Relaxed structures from a DFT study of interstitial Ni in Y3Al5O12 (Ia-3d)

They can include metastable forms and reference structures, such as a clean host or a free molecule. Learned potentials proposed many of the starting structures, and made any amorphous part.

A periodic cell (Al20NiO48Y12, charge +2, atomic moments summing to 2 μB), relaxed in r2SCAN with forces of up to 0.24 eV/Å left:
81
Lattice="6.0052 6.0052 -6.0052 6.0052 6.0052 6.0052 6.0052 -6.0052 -6.0052" pbc="T T T"
O 11.674 0.6 -10.205
Al 9.028 -2.971 -8.999
Al 10.511 0.005 -9.012
Al 9.056 2.964 -9.021
Al 15.011 3.023 -8.982
O 13.23 2.416 -8.628
O 9.376 1.222 -8.403
Al 12.001 3.037 -7.516
O 8.485 3.432 -7.085
O 7.797 -0.374 -6.637
O 11.364 1.812 -6.435
O 12.62 4.225 -6.358
O 6.664 -4.228 -6.334
Al 11.959 0.018 -6.069
Al 5.982 -5.967 -5.978
Al 9 -1.502 -6.019
Al 6.035 -0.01 -6.017
Y 9.013 1.453 -5.989
Y 15.018 4.494 -5.988
Al 12.048 6.015 -5.994
Al 9.169 4.428 -5.674
O 6.622 1.783 -5.632
O 7.854 5.614 -5.475
O 10.208 -0.378 -5.421
O 13.811 6.374 -5.379
O 8.416 -2.602 -4.764
O 14.421 2.587 -4.763
O 9.718 3.226 -4.643
Y 6.029 -2.989 -4.501
Al 6.041 3.024 -4.509
Y 12.027 3.013 -4.49
O 12.243 0.703 -4.347
O 6.413 -0.601 -4.228
O 11.609 5.403 -4.222
O 8.639 1.189 -3.566
O 15.391 4.793 -3.611
O 9.374 7.219 -3.588
O 4.809 2.421 -3.377
O 7.267 3.619 -3.382
O 13.257 8.453 -3.321
Y 4.586 0.072 -3.123
Al 7.512 -0.018 -2.972
Y 10.478 -0.003 -2.997
Al 10.517 6.01 -2.975
Y 13.509 5.999 -3.002
Al 9.036 2.942 -2.921
Y 7.508 6.032 -2.931
O 4.787 -2.354 -2.657
O 10.827 2.348 -2.553
O 13.245 3.602 -2.63
O 8.642 -1.22 -2.356
O 2.602 1.178 -2.419
O 9.388 4.784 -2.383
O 6.352 0.595 -1.781
O 5.628 5.386 -1.795
O 11.651 6.621 -1.782
Ni 2.351 -0.668 -1.496
Y 6.024 3.014 -1.494
Al 12.054 2.985 -1.473
Y 11.966 8.954 -1.495
O 8.395 2.614 -1.192
O 3.611 3.345 -1.204
O 9.631 8.64 -1.205
O 4.192 -0.413 -0.554
O 10.24 0.356 -0.587
O 7.796 6.376 -0.599
O 11.431 4.216 -0.365
Y 9.043 4.492 -0.052
Al 9.024 1.493 0.02
Al 9.023 7.506 -0.012
Y 3.083 1.577 0.131
O 11.463 10.243 0.334
O 5.435 1.797 0.391
O 6.63 4.253 0.393
O 10.231 6.363 0.6
O 9.618 2.654 1.216
Al 6.036 3.031 1.524
O 8.624 4.848 2.484
O 4.793 3.611 2.647
Al 7.441 6.167 2.692
O 6.448 5.474 4.104

A periodic cell (Al20NiO48Y12, charge +2), relaxed in r2SCAN with forces of up to 0.17 eV/Å left:
81
Lattice="6.0052 6.0052 -6.0052 6.0052 6.0052 6.0052 6.0052 -6.0052 -6.0052" pbc="T T T"
Al 12.013 0.037 -11.882
O 11.628 0.654 -10.164
Al 9.03 -2.96 -8.999
Al 10.488 0.038 -8.98
Al 15.014 3.039 -8.964
O 13.224 2.438 -8.612
O 9.35 1.271 -8.389
Al 11.979 3.05 -7.511
O 8.397 3.583 -7.061
O 7.807 -0.37 -6.656
O 11.364 1.809 -6.432
O 12.597 4.234 -6.351
O 6.673 -4.252 -6.332
Al 11.952 0.008 -6.062
Al 8.998 -1.5 -6.02
Al 6.051 -0.007 -6.032
Y 9.022 1.478 -6.011
Y 15.031 4.492 -5.978
O 6.647 1.791 -5.642
Al 9.04 4.482 -5.585
O 10.194 -0.361 -5.425
O 13.828 6.37 -5.396
O 7.801 5.663 -5.174
O 8.417 -2.59 -4.754
O 14.429 2.584 -4.754
O 9.697 3.233 -4.659
Y 6.035 -2.982 -4.498
Al 6.04 3.007 -4.5
Y 12.016 2.999 -4.493
O 12.251 0.68 -4.332
O 6.426 -0.599 -4.237
O 11.6 5.412 -4.237
O 8.656 1.177 -3.565
O 15.387 4.811 -3.593
O 9.39 7.259 -3.548
O 4.789 2.411 -3.381
O 7.252 3.573 -3.354
O 13.261 8.468 -3.343
Y 4.572 0.043 -3.162
Al 7.517 -0.019 -2.97
Y 10.496 0.007 -2.979
Al 10.513 6.02 -2.978
Y 13.505 6.013 -3.011
Al 9.026 2.935 -2.929
Y 7.49 6.056 -2.905
O 4.766 -2.345 -2.659
O 10.826 2.347 -2.557
O 13.252 3.58 -2.638
O 2.594 1.071 -2.43
O 9.381 4.787 -2.412
O 8.647 -1.211 -2.334
O 6.328 0.575 -1.785
O 5.608 5.39 -1.787
O 11.665 6.624 -1.797
Ni 2.417 -0.596 -1.493
Y 6.011 3 -1.492
Al 12.068 2.962 -1.479
Y 11.988 8.974 -1.492
O 8.402 2.595 -1.198
O 3.588 3.316 -1.2
O 9.636 8.655 -1.189
O 4.084 -0.417 -0.555
O 10.289 0.331 -0.602
O 7.799 6.37 -0.573
O 11.455 4.208 -0.38
Y 9.07 4.478 -0.079
Al 6.057 0.013 0.009
Al 9.055 1.469 -0.01
Al 9.032 7.502 -0.007
Y 3.055 1.563 0.176
O 5.422 1.776 0.395
O 6.586 4.24 0.369
O 11.48 10.249 0.358
O 10.271 6.38 0.563
O 9.671 2.609 1.174
Al 6.018 3.029 1.515
O 8.675 4.788 2.189
Al 7.494 6.028 2.599
O 4.803 3.635 2.657
Al 9.055 2.996 2.892
O 6.596 5.383 4.075

A periodic cell (Al20NiO48Y12, charge +1, atomic moments summing to 1 μB), relaxed in r2SCAN with forces of up to 0.21 eV/Å left:
81
Lattice="6.0052 6.0052 -6.0052 6.0052 6.0052 6.0052 6.0052 -6.0052 -6.0052" pbc="T T T"
O 11.581 0.275 -10.21
Ni 11.029 1.938 -9.561
Al 10.461 -0.242 -8.909
O 13.204 2.404 -8.702
O 9.377 1.113 -8.37
Al 12.044 3.036 -7.503
O 8.421 3.382 -7.233
O 7.795 -0.405 -6.58
O 11.434 1.803 -6.398
O 12.636 4.234 -6.37
O 6.623 -4.159 -6.3
Al 9.11 -1.469 -6.056
Y 9.013 1.51 -5.996
Al 9.02 4.512 -6.009
Y 15.019 4.5 -5.996
Al 12.015 6.008 -5.995
O 6.64 1.821 -5.671
O 10.261 -0.327 -5.408
O 7.802 5.646 -5.415
O 13.797 6.368 -5.39
O 8.603 -2.598 -4.798
O 14.389 2.608 -4.798
O 9.621 3.377 -4.8
Y 6.444 -2.555 -4.656
Al 6.01 3.005 -4.514
Y 12.009 3.003 -4.501
O 6.399 -0.415 -4.227
O 12.385 0.621 -4.219
O 11.633 5.398 -4.22
O 8.668 1.243 -3.606
O 15.302 4.709 -3.62
O 9.375 7.224 -3.605
O 4.799 2.394 -3.38
O 7.228 3.602 -3.379
O 13.216 8.402 -3.355
Y 10.52 0.01 -3.005
Y 4.498 0.057 -3.004
Al 7.533 0.079 -2.963
Al 9.022 3.014 -3.006
Y 7.516 5.974 -3.013
Al 10.505 6.008 -3.007
Y 13.485 5.989 -3.011
Al 9.078 9.001 -2.986
O 4.811 -2.349 -2.661
O 10.79 2.392 -2.631
O 13.205 3.583 -2.624
O 8.616 -1.211 -2.427
O 2.633 1.222 -2.379
O 9.378 4.791 -2.404
O 6.378 0.624 -1.764
O 11.64 6.645 -1.809
O 5.662 5.326 -1.733
Y 6.038 2.984 -1.49
Al 11.985 2.994 -1.497
Y 12.009 9.026 -1.5
O 3.636 3.379 -1.251
O 8.417 2.638 -1.208
O 9.593 8.642 -1.223
O 4.231 -0.369 -0.618
O 10.227 0.377 -0.604
O 7.798 6.369 -0.625
O 11.392 4.282 -0.415
Y 3.04 1.49 -0.009
Al 8.999 1.491 0
Y 9.016 4.512 -0.002
Al 6.035 6.012 0.013
Al 11.995 6.102 -0.049
Al 8.998 7.505 -0.011
Al 12.011 11.995 -0.009
O 11.393 10.186 0.328
O 5.399 1.791 0.385
O 6.637 4.213 0.394
O 10.227 6.396 0.595
O 9.535 2.613 1.26
Al 6.007 3.007 1.51
O 8.631 4.827 2.394
O 4.82 3.629 2.66
Al 8.893 3.086 3.008
Al 7.501 6.034 3.005
Al 8.978 8.972 2.993
O 6.382 5.432 4.224

A periodic cell (Al20NiO48Y12), relaxed in r2SCAN with forces of up to 0.16 eV/Å left:
81
Lattice="6.0052 6.0052 -6.0052 6.0052 6.0052 6.0052 6.0052 -6.0052 -6.0052" pbc="T T T"
O 11.658 0.599 -10.214
Al 9.002 -2.999 -8.97
Al 10.522 -0.025 -9.032
O 13.232 2.382 -8.632
O 9.389 1.212 -8.491
Al 12.051 3.01 -7.496
O 8.39 3.358 -7.217
O 7.806 -0.344 -6.637
O 6.63 -4.221 -6.355
O 11.507 1.773 -6.363
O 12.627 4.216 -6.354
Y 9.28 1.482 -6.267
Al 6.008 -5.992 -5.992
Al 8.993 -1.486 -5.966
Al 8.993 4.469 -5.965
Y 15.013 4.503 -5.996
Al 11.992 5.99 -5.978
O 6.285 1.804 -5.679
O 10.242 -0.373 -5.359
O 7.787 5.618 -5.38
O 13.798 6.377 -5.392
O 8.402 -2.633 -4.764
O 14.417 2.625 -4.77
O 9.658 3.327 -4.775
Y 5.992 -3.023 -4.485
Ni 7.632 1.563 -4.502
Y 12.031 2.996 -4.471
Al 5.898 3.102 -4.458
O 6.329 -0.72 -4.154
O 12.393 0.597 -4.191
O 11.646 5.388 -4.209
O 15.387 4.777 -3.605
O 9.378 7.211 -3.6
O 13.221 8.4 -3.362
O 4.756 2.419 -3.313
O 7.16 3.708 -3.317
O 8.733 1.185 -3.149
Y 4.492 -0.005 -2.977
Y 10.532 -0.039 -2.971
Y 7.508 6.01 -2.968
Al 10.511 5.999 -3.004
Y 13.506 5.996 -3.001
Al 9.011 8.979 -2.983
Al 7.477 -0.106 -2.904
Al 9.071 3.04 -2.911
O 4.779 -2.431 -2.581
O 10.843 2.435 -2.602
O 13.247 3.615 -2.616
O 2.628 1.215 -2.367
O 9.386 4.799 -2.381
O 8.644 -1.29 -2.35
O 5.605 5.426 -1.754
O 11.64 6.58 -1.797
O 6.332 0.562 -1.739
Y 6.003 2.997 -1.465
Al 12.049 3.01 -1.474
Y 12.001 9.018 -1.498
O 3.597 3.38 -1.174
O 9.621 8.608 -1.192
O 8.381 2.702 -1.146
O 4.197 -0.394 -0.569
O 10.225 0.39 -0.592
O 7.805 6.355 -0.583
O 11.416 4.206 -0.352
Y 3.004 1.495 0.023
Al 9.001 1.511 0.006
Y 9.003 4.504 0.041
Al 6.042 5.977 0.035
Al 11.98 5.966 -0.003
Al 9.019 7.491 0.03
O 5.392 1.775 0.396
O 6.603 4.211 0.401
O 11.366 10.275 0.368
O 10.195 6.326 0.65
O 9.619 2.641 1.227
Al 5.997 2.99 1.518
O 8.634 4.784 2.423
O 4.788 3.593 2.652
Al 8.996 3.015 2.987
Al 7.515 6.005 3.031
O 6.384 5.397 4.241

A periodic cell (Al20NiO48Y12, charge +1, atomic moments summing to 1 μB), relaxed in r2SCAN with forces of up to 0.20 eV/Å left:
81
Lattice="6.0052 6.0052 -6.0052 6.0052 6.0052 6.0052 6.0052 -6.0052 -6.0052" pbc="T T T"
O 11.659 0.625 -10.215
Al 10.533 -0.018 -9.028
Al 8.984 -2.99 -8.949
O 13.243 2.367 -8.632
O 9.419 1.227 -8.466
Al 12.058 3.009 -7.504
O 8.402 3.354 -7.211
O 7.807 -0.278 -6.586
O 6.634 -4.211 -6.354
O 11.497 1.764 -6.389
O 12.63 4.211 -6.358
Y 9.289 1.495 -6.257
Al 6.002 -5.967 -6
Al 8.982 -1.476 -5.956
Al 8.987 4.47 -5.953
Y 15.014 4.502 -5.983
Al 11.979 5.983 -5.958
O 6.207 1.853 -5.696
O 10.243 -0.364 -5.373
O 7.779 5.615 -5.359
O 13.798 6.376 -5.383
O 8.389 -2.623 -4.751
O 14.417 2.624 -4.765
O 9.623 3.275 -4.78
Y 6.012 -3.024 -4.484
Y 12.044 2.983 -4.478
Al 5.777 3.131 -4.49
Ni 7.449 1.514 -4.42
O 6.47 -0.498 -4.178
O 12.399 0.594 -4.198
O 11.645 5.366 -4.209
O 15.393 4.785 -3.596
O 9.383 7.203 -3.606
O 7.205 3.482 -3.45
O 13.231 8.402 -3.365
O 4.728 2.424 -3.296
O 8.73 1.139 -3.192
Y 10.556 -0.053 -2.971
Y 4.49 0.008 -2.981
Y 7.512 6.018 -2.984
Al 10.508 5.981 -3.011
Y 13.513 6.016 -3.007
Al 9.028 8.96 -2.974
Al 9.09 3.007 -2.912
Al 7.519 -0.136 -2.764
O 4.823 -2.382 -2.618
O 10.846 2.427 -2.604
O 13.242 3.635 -2.609
O 2.63 1.217 -2.359
O 9.362 4.78 -2.407
O 8.678 -1.322 -2.305
O 5.649 5.371 -1.796
O 11.638 6.569 -1.81
O 6.328 0.566 -1.705
Y 6.01 2.983 -1.467
Al 12.046 3.017 -1.473
Y 12.006 9.048 -1.522
O 8.381 2.687 -1.16
O 3.579 3.393 -1.164
O 9.636 8.592 -1.188
O 4.194 -0.4 -0.554
O 10.222 0.406 -0.605
O 7.804 6.353 -0.59
O 11.438 4.216 -0.328
Y 3.01 1.494 0.019
Al 9.004 1.513 0.015
Y 8.989 4.501 0.045
Al 6.05 5.971 0.024
Al 11.944 5.99 -0.049
Al 9.017 7.483 0.031
O 5.389 1.776 0.394
O 6.609 4.207 0.393
O 11.335 10.321 0.353
O 10.19 6.309 0.656
O 9.622 2.644 1.229
Al 6.003 2.987 1.512
O 8.639 4.787 2.427
O 4.792 3.596 2.641
Al 9.009 3.025 2.986
Al 7.522 6.009 3.032
O 6.393 5.4 4.242

A periodic cell (Al20NiO48Y12, charge +3, atomic moments summing to 1 μB), relaxed in r2SCAN with forces of up to 0.30 eV/Å left:
81
Lattice="6.0052 6.0052 -6.0052 6.0052 6.0052 6.0052 6.0052 -6.0052 -6.0052" pbc="T T T"
Al 11.978 0.048 -11.92
O 11.664 0.624 -10.179
Al 9.047 -2.909 -9.001
Al 10.508 0.029 -8.988
Al 15.009 3.033 -8.972
O 13.232 2.425 -8.618
O 9.363 1.249 -8.385
Al 11.996 3.04 -7.512
O 8.413 3.542 -7.066
O 7.801 -0.366 -6.652
O 11.365 1.809 -6.433
O 12.606 4.238 -6.353
O 6.655 -4.24 -6.337
Al 11.952 0.013 -6.064
Al 8.993 -1.496 -6.021
Al 6.044 -0.014 -6.026
Y 9.024 1.454 -5.992
Y 15.03 4.491 -5.982
O 6.628 1.784 -5.639
Al 9.127 4.449 -5.605
O 10.199 -0.37 -5.422
O 7.834 5.644 -5.437
O 13.837 6.378 -5.379
O 8.415 -2.591 -4.761
O 14.433 2.556 -4.723
O 9.718 3.211 -4.651
Y 6.04 -2.977 -4.499
Al 6.038 3.019 -4.51
Y 12.024 3.006 -4.492
O 12.231 0.7 -4.339
O 11.571 5.415 -4.267
O 6.425 -0.601 -4.23
O 8.646 1.18 -3.567
O 15.396 4.821 -3.611
O 9.369 7.234 -3.582
O 4.795 2.418 -3.369
O 7.264 3.613 -3.387
O 13.262 8.449 -3.324
Y 4.611 0.061 -3.138
Al 7.519 -0.024 -2.969
Y 10.473 0.007 -2.998
Al 10.507 6.016 -2.986
Y 13.506 6.013 -3.007
Al 9.031 2.934 -2.926
Y 7.497 6.054 -2.906
O 4.778 -2.362 -2.655
O 10.825 2.347 -2.556
O 13.256 3.589 -2.636
O 9.379 4.786 -2.402
O 8.65 -1.216 -2.338
O 2.569 1.064 -2.339
O 6.349 0.585 -1.777
O 5.621 5.383 -1.784
O 11.648 6.615 -1.796
Ni 2.362 -0.653 -1.493
Y 6.031 3.02 -1.493
Al 12.058 2.979 -1.479
Y 11.954 8.941 -1.494
O 8.395 2.607 -1.201
O 3.598 3.339 -1.208
O 9.626 8.638 -1.19
O 4.078 -0.444 -0.643
O 10.265 0.344 -0.606
O 7.798 6.369 -0.583
O 11.441 4.216 -0.374
Y 9.067 4.485 -0.081
Al 6.105 0.029 0.012
Al 9.046 1.489 -0.003
Al 9.028 7.496 0.001
Y 3.071 1.6 0.152
O 11.462 10.249 0.338
O 5.428 1.784 0.384
O 6.627 4.252 0.401
O 10.245 6.359 0.597
O 9.641 2.646 1.188
Al 6.031 3.026 1.525
O 8.656 4.821 2.454
Al 7.461 6.115 2.623
O 4.796 3.617 2.654
Al 9.066 2.96 2.929
O 6.556 5.399 4.083

A periodic cell (Al20NiO48Y12, charge +2, atomic moments summing to 1.9 μB), relaxed in r2SCAN with forces of up to 0.38 eV/Å left:
81
Lattice="6.0052 6.0052 -6.0052 6.0052 6.0052 6.0052 6.0052 -6.0052 -6.0052" pbc="T T T"
O 11.651 0.646 -10.228
Al 10.908 -0.887 -9.701
O 13.245 2.395 -8.641
Ni 11.053 1.23 -8.393
O 9.197 1.313 -8.319
Al 12.133 3.144 -7.491
O 8.349 3.447 -7.207
O 7.778 -0.387 -6.594
O 11.463 1.781 -6.494
O 6.628 -4.18 -6.387
O 12.646 4.283 -6.329
Y 14.917 4.512 -6.058
Al 9.036 -1.485 -6.049
Y 8.951 1.514 -6.019
Al 9.027 4.527 -6
O 6.624 1.781 -5.687
O 10.259 -0.333 -5.477
O 7.812 5.68 -5.4
O 13.795 6.423 -5.41
O 5.41 4.311 -5.307
O 8.437 -2.609 -4.803
O 14.36 2.595 -4.823
O 9.641 3.365 -4.808
Y 6.058 -2.914 -4.566
Al 6.112 2.877 -4.474
Y 12.001 3.022 -4.484
O 6.347 -0.594 -4.216
O 12.373 0.603 -4.212
O 11.666 5.41 -4.227
O 15.263 4.711 -3.713
O 8.628 1.214 -3.624
O 9.432 7.248 -3.604
O 4.809 2.451 -3.372
O 7.274 3.589 -3.37
O 13.175 8.465 -3.381
Y 4.487 0.028 -3.007
Al 7.495 0.012 -3.015
Y 10.49 0.01 -3.009
Al 9.049 2.991 -2.999
Al 14.944 2.963 -3.015
Y 7.666 5.992 -3.025
Al 10.568 6.023 -3.009
Y 13.57 6.02 -2.998
O 13.2 3.598 -2.651
O 4.817 -2.52 -2.619
O 10.8 2.372 -2.636
O 8.604 -1.215 -2.405
O 2.626 1.212 -2.404
O 9.437 4.792 -2.415
O 5.627 5.333 -2.042
O 6.367 0.621 -1.797
O 11.67 6.639 -1.795
Y 6.059 2.95 -1.483
Al 11.999 3.019 -1.514
Y 12.019 9.017 -1.53
O 3.61 3.374 -1.255
O 8.443 2.633 -1.213
O 9.644 8.675 -1.208
O 4.239 -0.36 -0.621
O 10.245 0.338 -0.573
O 7.787 6.36 -0.646
O 11.392 4.233 -0.391
Al 12.069 0.088 -0.062
Al 6.006 0.05 0.029
Y 3.037 1.532 -0.016
Al 9.042 1.51 0.022
Y 9.037 4.5 -0.003
Al 12.005 6 -0.038
Al 9.012 7.505 -0.026
Al 6.05 5.994 0.056
O 6.601 4.232 0.326
O 5.386 1.814 0.368
O 10.229 6.39 0.594
O 9.624 2.657 1.233
Al 5.976 3.044 1.484
O 8.649 4.806 2.4
O 4.784 3.667 2.625
Al 3.037 3.024 2.979
Al 8.929 3.042 3
Al 7.499 6 3.011
O 6.361 5.395 4.24

A periodic cell (Al20NiO48Y12, charge +2), relaxed in r2SCAN with forces of up to 0.21 eV/Å left:
81
Lattice="6.0052 6.0052 -6.0052 6.0052 6.0052 6.0052 6.0052 -6.0052 -6.0052" pbc="T T T"
O 11.523 0.463 -10.089
O 13.243 2.427 -8.677
O 9.263 1.473 -8.368
Ni 10.899 0.782 -8.279
Al 12.019 3.044 -7.56
O 8.326 3.49 -7.188
O 7.819 -0.36 -6.648
O 11.354 1.657 -6.59
O 12.581 4.201 -6.376
O 6.565 -4.199 -6.326
Y 14.876 4.516 -6.076
Al 9.031 -1.482 -6.044
Y 8.973 1.532 -6.019
Al 9.01 4.555 -5.975
O 6.657 1.751 -5.719
O 10.27 -0.363 -5.456
O 5.463 4.264 -5.412
O 7.789 5.708 -5.368
O 13.776 6.421 -5.45
O 8.423 -2.596 -4.807
O 14.368 2.62 -4.805
O 9.677 3.376 -4.821
Y 6.007 -2.925 -4.519
Al 6.212 2.869 -4.529
Y 12.012 3.032 -4.478
O 6.37 -0.582 -4.244
O 12.369 0.644 -4.219
O 11.69 5.41 -4.225
Al 4.942 4.793 -3.66
O 15.235 4.752 -3.701
O 8.632 1.223 -3.639
O 9.446 7.265 -3.612
O 4.863 2.772 -3.386
O 7.333 3.583 -3.416
O 13.19 8.467 -3.37
Al 9.03 -2.965 -3.03
Y 4.492 -0.036 -2.998
Al 7.503 0.011 -3.031
Y 10.489 0.014 -3.007
Al 9.068 3.011 -3.009
Al 14.91 3.006 -2.992
Al 10.572 6.03 -3.017
Y 7.635 6.065 -3.016
Y 13.586 6.092 -3.023
O 4.789 -2.299 -2.639
O 10.796 2.375 -2.63
O 13.179 3.586 -2.629
O 8.615 -1.196 -2.402
O 2.669 1.238 -2.423
O 9.431 4.816 -2.414
O 5.792 5.186 -1.972
O 6.351 0.625 -1.828
O 11.675 6.645 -1.802
Y 6.14 2.926 -1.45
Al 11.983 3.005 -1.489
Y 12.006 9.038 -1.531
O 3.601 3.384 -1.252
O 8.46 2.636 -1.219
O 9.627 8.679 -1.21
O 4.219 -0.33 -0.59
O 10.233 0.326 -0.568
O 7.79 6.387 -0.608
O 11.402 4.246 -0.384
Al 12.028 5.997 -0.053
Al 5.984 0.026 0.016
Al 12.035 0.043 -0.045
Al 9.051 1.512 0.028
Y 3.032 1.551 -0.004
Y 9.052 4.522 -0.025
Al 9.021 7.525 -0.005
Al 6.075 5.951 0.09
O 5.393 1.811 0.371
O 6.642 4.214 0.369
O 10.252 6.425 0.618
O 9.635 2.686 1.216
Al 5.978 3.031 1.5
O 8.615 4.845 2.368
O 4.786 3.669 2.631
Al 8.947 3.129 2.989
Al 7.501 6.048 3.006
O 6.367 5.435 4.226

A periodic cell (Al40NiO96Y24, charge +2, atomic moments summing to 2 μB), relaxed in r2SCAN with forces of up to 0.10 eV/Å left:
161
Lattice="0 0 -12.0104 0 12.0104 0 12.0104 0 0" pbc="T T T"
Al 11.972 0.038 -12
Al 0.001 5.996 -12
Y 3.008 7.463 -11.983
Y 3.067 1.575 -11.902
O 11.467 10.24 -11.689
Al 3.179 10.432 -11.683
O 5.402 1.773 -11.639
O 6.609 4.208 -11.644
O 0.62 7.788 -11.643
O 1.851 11.617 -11.493
O 7.801 0.366 -11.419
O 4.217 5.634 -11.4
O 10.232 6.371 -11.407
O 9.63 2.625 -10.806
O 2.408 3.394 -10.775
O 8.419 8.63 -10.796
O 3.728 9.232 -10.651
Y 0.001 3.018 -10.51
Al 6.015 3 -10.504
Y 6.067 8.94 -10.477
Al 0.032 9.023 -10.516
O 11.676 0.584 -10.227
O 0.377 5.396 -10.218
O 6.378 6.599 -10.222
O 5.6 11.401 -10.24
O 3.365 1.208 -9.608
O 8.638 4.786 -9.623
O 2.633 7.197 -9.579
O 9.383 10.795 -9.64
O 7.228 2.39 -9.381
O 4.792 3.597 -9.377
O 10.821 8.426 -9.387
O 1.263 9.629 -9.397
Al 4.515 0.006 -8.989
Y 7.508 0.002 -9.019
Al 10.505 0.002 -9.03
Al 3.004 3.024 -8.982
Al 9.012 3.004 -9.018
Al 1.496 5.991 -8.986
Y 4.513 5.995 -8.985
Al 7.514 5.998 -9.003
Y 10.506 6.008 -9.012
Al 9.029 9.007 -9.009
Y 1.495 0.022 -8.95
Al 3.03 8.946 -8.934
O 10.796 3.631 -8.661
O 1.221 2.403 -8.638
O 4.818 8.358 -8.568
O 7.239 9.615 -8.631
O 9.375 1.212 -8.426
O 2.635 4.787 -8.375
O 8.646 7.222 -8.41
O 3.379 10.793 -8.394
O 5.641 0.612 -7.792
O 6.38 5.402 -7.783
O 0.363 6.621 -7.785
O 11.632 11.4 -7.811
Y 6.019 3.016 -7.506
Al 12.007 3.034 -7.527
Al 6.037 9.004 -7.484
Y 12.009 9.006 -7.505
O 3.615 2.638 -7.219
O 8.405 3.377 -7.228
O 2.392 8.629 -7.2
O 9.624 9.372 -7.225
O 1.785 0.376 -6.616
O 10.225 5.643 -6.6
O 4.215 6.372 -6.585
O 7.79 11.643 -6.636
O 11.361 1.816 -6.442
O 0.608 4.236 -6.38
O 5.406 10.228 -6.373
O 6.635 7.794 -6.35
Al 11.949 0.027 -6.076
Y 3.025 10.502 -6.06
Al 6.027 0.001 -6.029
Al 3.008 1.512 -6.021
Y 8.997 1.509 -6.025
Y 3.006 4.505 -5.993
Al 9.001 4.51 -6.008
Al 0 6.026 -6.001
Al 6.007 6.009 -5.993
Al 3.004 7.501 -5.98
Y 9.01 7.503 -5.998
Al 8.994 10.504 -6.024
O 6.6 1.789 -5.633
O 5.393 4.224 -5.63
O 11.429 7.818 -5.622
O 0.622 10.27 -5.613
O 4.211 0.363 -5.403
O 7.788 5.634 -5.388
O 1.787 6.38 -5.372
O 10.2 11.64 -5.431
O 2.394 2.597 -4.77
O 9.601 3.375 -4.789
O 3.587 8.672 -4.784
O 8.399 9.385 -4.792
Al 6.002 3.013 -4.506
Y 11.943 3.064 -4.532
Al 0.015 9.04 -4.494
Y 6.021 9.008 -4.501
O 0.225 0.724 -4.358
O 11.633 5.416 -4.214
O 5.628 6.627 -4.205
O 6.396 11.416 -4.235
O 8.636 1.214 -3.609
O 3.369 4.799 -3.593
O 9.373 7.229 -3.604
O 2.609 10.86 -3.519
O 4.776 2.4 -3.371
O 7.211 3.606 -3.366
O 10.791 9.628 -3.367
Al 1.425 0.178 -3.326
O 1.233 8.464 -3.322
Y 4.577 0.066 -3.11
Y 10.466 0.006 -3.027
Al 2.996 3.041 -3
Al 8.999 3.006 -3
Y 1.492 6 -2.999
Al 4.506 6.012 -2.99
Y 7.506 6.008 -3
Al 10.495 6.008 -3
Al 3.041 8.968 -3.01
Al 8.999 9.009 -3.01
Al 7.514 12.008 -3
O 10.787 2.392 -2.628
O 1.207 3.602 -2.649
O 7.216 8.416 -2.627
O 4.781 9.63 -2.636
O 2.586 1.186 -2.419
O 9.373 4.789 -2.395
O 3.366 7.23 -2.38
O 8.636 10.796 -2.389
O 0.437 11.485 -1.923
O 6.356 0.588 -1.796
O 5.631 5.389 -1.783
O 11.637 6.615 -1.787
Al 0.002 2.992 -1.506
Y 6.016 3.014 -1.5
Y 11.943 8.94 -1.5
Al 5.995 9.009 -1.494
Ni 2.339 11.345 -1.501
O 8.392 2.628 -1.217
O 3.591 3.355 -1.204
O 9.618 8.633 -1.214
O 2.477 9.444 -1.077
O 10.234 0.363 -0.62
O 1.788 5.633 -0.61
O 7.791 6.37 -0.605
O 4.189 11.593 -0.578
O 0.623 1.778 -0.364
O 11.419 4.213 -0.373
O 5.395 7.784 -0.372
O 6.605 10.214 -0.351
Al 9.015 1.503 -0.01
Al 3.001 4.512 0.001
Y 9.011 4.503 -0.001
Al 6.009 5.997 0
Al 9.011 7.493 0
Y 9.003 10.5 -0.001
Al 6.043 12.003 0
